Computed values

When ReSTe in P6₃mc is calculated with PBE+D3(BJ), the bulk modulus is 58 GPa.
We ran PET-MAD-S 1.6+D3(BJ) (machine-learned potential) on ordered Ga₀.₇₅In₀.₂₅Sb in P3m1 and found that its bulk modulus is 48 GPa.
We ran PET-OMat-S (machine-learned potential) on Ru4Ge3C in R3 and found that its bulk modulus is 171 GPa.
We ran GGA-PBEsol on rubidium magnesium scandium arsenide (RbMg₄ScAs₄) in P2/m and found that its bulk modulus is 51 GPa.
When CaMgSeTe in R3m is calculated with PET-OMat-S (machine-learned potential), the bulk modulus is 47 GPa.
When CN₅Zr₆ in P3̄m1 is calculated with PET-MAD-S 1.6 (machine-learned potential), the bulk modulus is 212 GPa.
We ran PET-OMat-S (machine-learned potential) on intermetallic GdPtHgAg in F4̄3m and found that its bulk modulus is 81 GPa.
We ran PET-OMAD-S (machine-learned potential) on yttrium aluminum nitride (YAlN₂) in C2/m and found that its bulk modulus is 129 GPa.
We ran GGA-PBEsol on bcc Mo and found that its bulk modulus is 284 GPa. When it is measured, the bulk modulus is 273 GPa (bcc).
When N₈Si₃Zr₃ in R3 is calculated with PET-MAD-S 1.6 (machine-learned potential), the bulk modulus is 167 GPa.
We ran GFN1-xTB (tight binding) on BC8 Si and found that its bulk modulus is 73 GPa. Experiment gives it a bulk modulus of 117 GPa (Si-III (bc8), pressure derivative fixed at 5, compression).
When rhodium antimonide (Rh₂Sb) in Fm3̄m is calculated with GGA-PBEsol, the bulk modulus is 183 GPa.
When cubic CTa is calculated with GGA-PBEsol, the bulk modulus is 346 GPa. In experiments on it, the bulk modulus is 283 GPa (rock salt, single crystal, from measured single-crystal elastic constants).
We ran GGA-PBE on ordered Mg₀.₅Zn₀.₅O in P4̄m2 and found that its bulk modulus is 121 GPa.
When strontium lead tin oxide (Sr₂PbSnO₆) in C2/m is calculated with SevenNet-0+D3(BJ) (machine-learned potential), the bulk modulus is 127 GPa.
We ran MACE-MPA-0 (machine-learned potential) on HgGaS2Cl in P2/m and found that its bulk modulus is 42 GPa.
When GaAlAsSb in R3m is calculated with PET-OMat-S (machine-learned potential), the bulk modulus is 53 GPa.
When GaAl2B3Sb6 in P3m1 is calculated with MACE-MPA-0 (machine-learned potential), the bulk modulus is 67 GPa.
We ran rVV10 on rhombohedral GeTe and found that its bulk modulus is 33 GPa. As measured, it has a bulk modulus of 35 GPa (synchrotron powder XRD in a diamond anvil cell).
We ran SevenNet-l3i5 (machine-learned potential) on lead zirconium titanium oxide (Pb₃ZrTi₂O₉) in P3̄m1 and found that its bulk modulus is 112 GPa.
When Mg2GeSiN4 in Pc is calculated with SevenNet-l3i5 (machine-learned potential), the bulk modulus is 157 GPa.
When titanium carbide (TiC) in Fm3̄m (in the TiN lattice) is calculated with MACE-MPA-0 (machine-learned potential), the bulk modulus is 361 GPa. As measured, unstrained TiC (Fm-3m) has a bulk modulus of 240 GPa.
We ran SevenNet-l3i5 (machine-learned potential) on cubic SrZrO3 in Pm-3m and found that its bulk modulus is 154 GPa. As measured, SrZrO3 (Pnma) has a bulk modulus of 157 GPa (powder, quoted from McKnight et al. and Knight and Bull).
When intermetallic Fe₂CoMn in R3̄m is calculated with PET-OMat-S (machine-learned potential), the bulk modulus is 94 GPa.
When Mg2PCl in R3m is calculated with PBE+D3(BJ), the bulk modulus is 35 GPa.
We ran PET-OMat-S (machine-learned potential) on palladium nickel germanide (PdNi₃Ge₄) in Pm and found that its bulk modulus is 129 GPa.
We ran GGA-PBE on intermetallic Ti₂CuAl in Pmmm and found that its bulk modulus is 118 GPa.
When calcium aluminum zirconium oxide (CaAl₂ZrO₆) in P4/mmm is calculated with rigid-ion Morse (force field), the bulk modulus is 214 GPa.
We ran GGA-PBEsol on Fe in Fm3̄m (remark: doubtful) and found that its bulk modulus is 316 GPa. As measured, Fe (bcc, Im-3m) has a bulk modulus of 168.3 GPa.
We ran DFT-LDA on zinc-blende SiGe in F-43m and found that its bulk modulus is 85 GPa.
When B2 CoAl in Pm-3m is calculated with PET-OMat-S (machine-learned potential), the bulk modulus is 176 GPa. Experimentally, it has a bulk modulus of 162 GPa (CsCl type).
We ran SevenNet-0 (machine-learned potential) on lanthanum scandium hafnium oxide (LaScHf₂O₇) in C2/c (33% unlike-species pairs, C2 ordering) and found that its bulk modulus is 105 GPa.